DFT results

crystal & space group & system & experiment & theory & remark & result \\
\hline
CsI & Fm-3m & - & a = 7.66 Å (β, rock-salt); CsI (Pm-3m): density = 4.53 g/cm³ (undoped) & r²SCAN & - & unit cell dimension a 7.793 Å; ρ 3.646 g/cc; average nearest-neighbor distance ⟨d$_{NN}$⟩ 3.897 Å; I–neighbour distance averaged over the 6 closest atoms 3.897 Å \\
ThAgLiRb$_{2}$O$_{4}$ & No. 8 & - & - & HSE & - & unit cell dimension a 13.21 Å; b lattice parameter 3.698 Å; c lattice constant 7.971 Å; ρ 6.000 g/cc; average nearest-neighbor distance ⟨d$_{NN}$⟩ 2.233 Å; lattice angle β of the conventional cell 124.2 degrees \\
NiSc$_{2}$As & No. 38 & - & - & r²SCAN & - & unit cell dimension a 3.836 Å; b lattice parameter 3.705 Å; c lattice constant 9.938 Å; ρ 5.256 g/cc; average nearest-neighbor distance ⟨d$_{NN}$⟩ 2.596 Å \\
La2Ag2O5 & C2/m & at 2 GPa & - & r²SCAN & - & unit cell dimension a 13.00 Å; b lattice parameter 4.231 Å; c lattice constant 5.199 Å; ρ 7.100 g/cc; average nearest-neighbor distance ⟨d$_{NN}$⟩ 2.151 Å; shortest Ag–neighbor distance in the first coordination shell 2.071 Å \\
AuIrS2 & R-3m & - & - & HSE & - & unit cell dimension a 3.591 Å; c lattice constant 20.67 Å; ρ 9.785 g/cc; average nearest-neighbor distance ⟨d$_{NN}$⟩ 2.319 Å; shortest Au–neighbor distance in the first coordination shell 2.303 Å; longest Au bond length in the first coordination shell 2.303 Å \\
Hf$_{4}$CN$_{2}$ & No. 139 & - & - & r²SCAN & - & unit cell dimension a 4.533 Å; c lattice constant 9.236 Å; ρ 13.19 g/cc; average nearest-neighbor distance ⟨d$_{NN}$⟩ 2.240 Å \\
Mg2AuGaSe4 & I-42m & at 2 GPa & - & HSE & - & unit cell dimension a 5.906 Å; c lattice constant 11.29 Å; ρ 5.323 g/cc; average nearest-neighbor distance ⟨d$_{NN}$⟩ 2.460 Å; shortest Mg–neighbor distance in the first coordination shell 2.539 Å; longest Mg bond length in the first coordination shell 2.539 Å \\
HBr phase III & - & at 1 gigapascals & HBr (Cmc21): a = 6.12, b = 5.44, c = 5.614 Å (diffraction, on the paper's own axes); HBr (cubic, Fm-3m) at ambient pressure: density = 2.78 g/cm³ (100 K) & HSE06+D3 & - & unit cell dimension a 6.146 Å; b lattice parameter 5.128 Å; c lattice constant 5.395 Å; ρ 3.161 g/cc; average nearest-neighbor distance ⟨d$_{NN}$⟩ 1.443 Å \\
Ni$_{2}$CoTa & No. 69 & - & - & r²SCAN & - & unit cell dimension a 5.041 Å; b lattice parameter 5.043 Å; c lattice constant 7.492 Å; ρ 12.46 g/cc; average nearest-neighbor distance ⟨d$_{NN}$⟩ 2.520 Å; Co–neighbour distance averaged over the 12 closest atoms 2.564 Å \\
InPd & No. 166 & - & - & GGA-PBEsol & - & unit cell dimension a 4.586 Å; c lattice constant 5.648 Å; ρ 10.71 g/cc; average nearest-neighbor distance ⟨d$_{NN}$⟩ 2.810 Å; In–neighbour distance averaged over the 8 closest atoms 2.814 Å \\
TlCs$_{2}$Cl$_{3}$ & No. 71 & ε$_{biax}$ = +0.75% in the (001) plane & - & HSE & - & unit cell dimension a 4.871 Å; b lattice parameter 6.940 Å; c lattice constant 14.47 Å; ρ 3.915 g/cc; average nearest-neighbor distance ⟨d$_{NN}$⟩ 3.368 Å; shortest Cs–neighbor distance in the first coordination shell 3.436 Å \\
MoTe$_{2}$ & No. 187 & ε$_{biax}$ = +3% in the (0001) plane & unstrained MoTe2 (P63/mmc): density = 7.7 g/cm³ & r2SCAN+rVV10 & - & unit cell dimension a 3.647 Å; c lattice constant 7.755 Å; ρ 6.526 g/cc; average nearest-neighbor distance ⟨d$_{NN}$⟩ 2.745 Å; shortest Mo–neighbor distance in the first coordination shell 2.745 Å; longest Mo bond length in the first coordination shell 2.745 Å \\
ordered Hf$_{0.5}$Ti$_{0.5}$Al & No. 65 & - & - & r²SCAN & - & unit cell dimension a 5.790 Å; b lattice parameter 5.796 Å; c lattice constant 4.138 Å; ρ 6.704 g/cc; average nearest-neighbor distance ⟨d$_{NN}$⟩ 2.895 Å; Hf–neighbour distance averaged over the 12 closest atoms 2.906 Å \\
Pb$_{6}$SSe$_{5}$ & No. 12 & - & - & GGA-PBEsol & - & unit cell dimension a 7.434 Å; b lattice parameter 12.88 Å; c lattice constant 7.436 Å; ρ 8.263 g/cc; average nearest-neighbor distance ⟨d$_{NN}$⟩ 3.003 Å; lattice angle β of the conventional cell 109.5 degrees \\
ZnN$_{6}$ & No. 14 & -1.5% uniaxial deformation along [010] & ZnN6 (P21/c): a = 3.459, b = 16.261 Å (experimental cell quoted from ICSD 430428, on the paper's own axes) & r2SCAN+D3(BJ) & - & unit cell dimension a 3.445 Å; b lattice parameter 15.86 Å; c lattice constant 7.380 Å; ρ 2.647 g/cc; average nearest-neighbor distance ⟨d$_{NN}$⟩ 1.278 Å; shortest Zn–neighbor distance in the first coordination shell 1.977 Å \\
perovskite KZnF3 & Pm-3m & - & a = 4.05 Å, density = 4.02 g/cm³ (perovskite) & HSE & - & unit cell dimension a 4.079 Å; ρ 3.950 g/cc; average nearest-neighbor distance ⟨d$_{NN}$⟩ 2.209 Å; shortest K–neighbor distance in the first coordination shell 2.884 Å; longest K bond length in the first coordination shell 2.884 Å \\
bromellite (BeO) & - & - & a = 2.695, c = 4.39 Å (wurtzite), density = 3000 kg/m³ (300 K) & r²SCAN & - & unit cell dimension a 2.690 Å; c lattice constant 4.370 Å; ρ 3.032 g/cc; average nearest-neighbor distance ⟨d$_{NN}$⟩ 1.643 Å \\
Nb2MoCo & P4/mmm & +1.2% uniaxial strain along [001] & - & r²SCAN & - & unit cell dimension a 3.186 Å; c lattice constant 6.226 Å; ρ 8.953 g/cc; average nearest-neighbor distance ⟨d$_{NN}$⟩ 2.731 Å; shortest Mo–neighbor distance in the first coordination shell 2.752 Å; longest Mo bond length in the first coordination shell 3.186 Å \\
ScHfZr2 & Cmmm & - & - & GGA-PBEsol & - & unit cell dimension a 6.321 Å; b lattice parameter 8.917 Å; c lattice constant 3.139 Å; ρ 7.618 g/cc; average nearest-neighbor distance ⟨d$_{NN}$⟩ 3.139 Å \\
CsCl-type AlSc & - & - & a = 3.388 Å & GGA-PBEsol & - & unit cell dimension a 3.346 Å; ρ 3.188 g/cc; average nearest-neighbor distance ⟨d$_{NN}$⟩ 2.898 Å; Sc–neighbour distance averaged over the 8 closest atoms 2.898 Å \\
ordered Zr$_{0.5}$Ti$_{0.5}$Au$_{4}$ & No. 83 & - & - & r²SCAN & - & unit cell dimension a 6.586 Å; c lattice constant 4.035 Å; ρ 16.27 g/cc; average nearest-neighbor distance ⟨d$_{NN}$⟩ 2.843 Å \\
SnCu$_{5}$ & No. 10 & - & - & r²SCAN & doubtful: the k-mesh, or the interpolation on it, may be too coarse & unit cell dimension a 3.903 Å; b lattice parameter 3.894 Å; c lattice constant 5.543 Å \\
Al$_{2}$Mg$_{2}$Te$_{4}$Se & No. 164 & -0.5% uniaxial deformation along [1-100] & - & HSE06+D3 & - & unit cell dimension a 4.116 Å; c lattice constant 17.30 Å; ρ 4.513 g/cc; average nearest-neighbor distance ⟨d$_{NN}$⟩ 2.646 Å; shortest Se–neighbor distance in the first coordination shell 2.821 Å; longest Se bond length in the first coordination shell 2.833 Å \\
WNbSe$_{2}$Te$_{2}$ & No. 156 & - & - & r2SCAN+rVV10 & - & unit cell dimension a 3.496 Å; c lattice constant 13.52 Å; ρ 8.004 g/cc; average nearest-neighbor distance ⟨d$_{NN}$⟩ 2.634 Å \\
Al$_{2}$Co$_{2}$SiGe & No. 74 & - & - & r²SCAN & - & unit cell dimension a 5.479 Å; b lattice parameter 5.483 Å; c lattice constant 10.90 Å; ρ 5.530 g/cc; average nearest-neighbor distance ⟨d$_{NN}$⟩ 2.404 Å \\
AgNaF$_{2}$ & No. 11 & - & - & r²SCAN & - & unit cell dimension a 4.680 Å; b lattice parameter 3.260 Å; c lattice constant 7.010 Å; ρ 5.263 g/cc; average nearest-neighbor distance ⟨d$_{NN}$⟩ 2.289 Å; lattice angle β of the conventional cell 95.01 degrees \\
In$_{2}$AuPd & No. 71 & - & - & GGA-PBEsol & - & unit cell dimension a 4.686 Å; b lattice parameter 4.695 Å; c lattice constant 6.652 Å; ρ 12.10 g/cc; average nearest-neighbor distance ⟨d$_{NN}$⟩ 2.873 Å; Au–neighbour distance averaged over the 8 closest atoms 2.875 Å \\
Sn2Ge5C & Cmm2 & - & - & r²SCAN & - & unit cell dimension a 7.905 Å; b lattice parameter 7.998 Å; c lattice constant 5.668 Å; ρ 5.678 g/cc; average nearest-neighbor distance ⟨d$_{NN}$⟩ 2.297 Å; shortest Ge–neighbor distance in the first coordination shell 2.133 Å \\
BN & No. 187 & +0.5% uniaxial deformation along [0001] & unstrained BN (cubic, zincblende, F-43m): density = 3.48 g/cm³ (theoretical density); unstrained BN (α-BN, graphite type, P-6m2): a = 2.504, c = 6.674 Å & r2SCAN+rVV10 & - & unit cell dimension a 2.500 Å; ρ 2.328 g/cc; average nearest-neighbor distance ⟨d$_{NN}$⟩ 1.444 Å; shortest B–neighbor distance in the first coordination shell 1.444 Å; longest B bond length in the first coordination shell 1.444 Å; avg. transverse strain ε$_{T}$ 0.000 % \\
Ga$_{3}$InAs$_{2}$Sb$_{2}$ & No. 38 & at 4 gigapascals & - & r²SCAN & - & unit cell dimension a 4.173 Å; b lattice parameter 8.318 Å; c lattice constant 11.81 Å; ρ 5.811 g/cc; average nearest-neighbor distance ⟨d$_{NN}$⟩ 2.503 Å; shortest Ga–neighbor distance in the first coordination shell 2.439 Å \\
ordered Ba$_{0.5}$Ca$_{0.5}$Se & No. 166 & - & - & r²SCAN & - & unit cell dimension a 4.442 Å; c lattice constant 21.89 Å; ρ 4.467 g/cc; average nearest-neighbor distance ⟨d$_{NN}$⟩ 3.095 Å; Se–neighbour distance averaged over the 6 closest atoms 3.151 Å \\
CsBrCl$_{2}$ & No. 166 & - & - & GGA-PBEsol & - & unit cell dimension a 6.135 Å; c lattice constant 11.74 Å; ρ 3.693 g/cc; average nearest-neighbor distance ⟨d$_{NN}$⟩ 2.666 Å \\